First-principles data

crystal  space group  system  theory  remark  result  measured
SrCu4Sn2(101) surface  I4/mcm  8.4 Å slab  hybrid DFT (HSE06)  -  work function 3.88 eV  -
Ba2CaAg2S4  C2/m  (010) surface, 8.1 Å film  hybrid DFT (HSE06)  -  ionization potential 4.42 eV  -
VMn2Ga  Fm-3m  -  DFT (r2SCAN)  doubtful  formation energy -0.33 eV/atom  -
La3Ru  Pnma  Fe_{Ru} center, 1 of 8 replaced  r2SCAN+rVV10  -  substitution energy 1.61 eV  -
Ti4NbGe3(100) surface  I4/mcm  10.0 Å slab  DFT-PBEsol  -  work function 4.19 eV  -
Yb2O2Se  P-3m1  -  DFT-PBEsol  -  median energy of the optical transitions 6.856 eV  -
SrSn5(010) surface  Immm  10.4 Å slab  DFT (LDA)  doubtful: the k-mesh, or the interpolation on it, may be too coarse  work function 3.99 eV  -
Ag2SbF8(001) surface  C2/m  8.8 Å slab  hybrid DFT (HSE06)  -  calculated band gap 0.72 eV  -
Ti4WGe3  I4/mcm  (101) surface, 11.3 Å film  EV93  -  work function 3.47 eV  -
EuBi2O4Br  P4/mmm  Y_{Eu} center, 1 of 4 replaced  DFT-PBEsol  -  lattice constant a 3.886 Å; lattice constant c 9.133 Å; mean distance from the doped site to its 8 nearest neighbours 2.368 Å; change in volume per atom -0.503 %  -
YRhGe  Pnma  H_{i}⁰ center, 24-atom supercell, referenced to the pure elements  DFT (r2SCAN)  -  formation energy -0.14 eV  -
AgP2VS6  -  Sb_{P} center in a sheet, 1 of 4 replaced  DFT-PBEsol  not the ground state  density of states within about 0.4 eV of the Fermi level 0.280 states/eV per atom; spin polarisation near the Fermi level 62.56 %; net spin moment of the cell 3.999 μB; largest spin moment on one atom 1.638 μB  -
MgSn4Te5  R-3m  -  HSE03  -  calculated band gap 0.19 eV  -
Cu2ZnGeTe2Se2  Fmm2  -  AM05  -  density of states within about 0.4 eV of the Fermi level 0.168 states/eV per atom  -
La2Rh2Pd  Immm  -  DFT (r2SCAN)  -  volume 21.6 Å³/atom  -
Mn2Fe4CoNi4Pd  Pmm2  -  HSE03  doubtful: it includes the strain energy of another functional's geometry  energy of mixing from Mn2Fe4CoNi5 and Mn2Fe4CoPd5 in the Pmm2 structure -12.95 meV/atom  -
NbWIrO9  P3  Cl substituting for O (next to 1 Ir and 1 W), 1 in 27  DFT (r2SCAN)  -  lattice constant a 5.402 Å; lattice constant c 6.693 Å; mean distance from the doped site to its 2 nearest neighbours 2.455 Å; change in volume per atom 2.464 %  -
Bi2SSe2  R3m  sheet, 1 ML  HSE06+D3  doubtful  electron affinity 5.18 eV  -
LaRu2Al2B  P4/mmm  -  DFT (r2SCAN)  -  lattice constant a 4.214 Å; lattice constant c 5.672 Å; density 6.690 g/cm³; mean distance to the nearest neighbour 2.374 Å; mean distance from Al to its 6 nearest neighbours 2.640 Å  a = 4.21, c = 5.661 Å (295 K, diffraction)
Al2NP  P1  -  GW (G0W0@r2SCAN)  -  calculated band gap 1.21 eV  -
Cu2HfSe3  P21/m  sheet, 1 layer  MACE-MPA-0+D3(BJ) (machine-learned potential)  -  formation energy -0.56 eV/atom  -
AuCu3-type YTl3(111) surface  -  10.8 Å slab  hybrid DFT (HSE06)  doubtful: it includes the strain energy of another functional's geometry  surface energy 0.56 J/m2  -
SrCaNI  P-6m2  v_{N}⁰ center, 32-atom supercell, referenced to the pure elements  vdW-DF-cx  doubtful: it includes the strain energy of another functional's geometry  formation energy 4.05 eV  -
Sr2Au2Bi  P4/mbm  -  DFT (LDA)  -  volume 27.0 Å³/atom  -